At the r²SCAN+D3(BJ) level, Al2SSe2 (#9) (+2% biaxial strain in the (010) plane) shows a cell volume per atom of 24.4 Å³/atom.
At the r2SCAN level, TaNbN (#157) shows a cell volume per atom of 13.4 Å³/atom.
At the EAM (force field) level, PtAu2 (C2/m) shows a cell volume per atom of 17.2 Å³/atom.
At the r2SCAN level, GeSi3 (#9) (+3% uniaxial strain along [100]) shows a cell volume per atom of 19.3 Å³/atom.
At the r2SCAN level, NbMo2Si6 (#21) shows a cell volume per atom of 13.7 Å³/atom.
According to PBEsol, zirconium(III) nitride (ZrN) (#160) has a cell volume per atom of 12.0 Å³/atom. Experimentally, ZrN (Fm-3m) has a volume of 11.99 Å³/atom (diffraction).
According to r²SCAN+D3(BJ), Ti6In2O (P-3m1) has a cell volume per atom of 15.8 Å³/atom.
According to MACE-MPA-0 (machine-learned potential), LiHfPtIn (F-43m) has a cell volume per atom of 17.0 Å³/atom.
According to LDA, Hg2Cu3S5 (#160) has a cell volume per atom of 19.1 Å³/atom.
According to SevenNet-0 (machine-learned potential), BaRh2GaAs (#107) (-1% biaxial strain in the (100) plane) has a cell volume per atom of 21.3 Å³/atom.
At the PET-OMat-S (machine-learned potential) level, PtNi5 (P-6m2) (-0.75% biaxial strain in the (0001) plane) shows a cell volume per atom of 11.8 Å³/atom.
According to PBEsol+D3, Ca2CuGa (#225) has a cell volume per atom of 21.9 Å³/atom.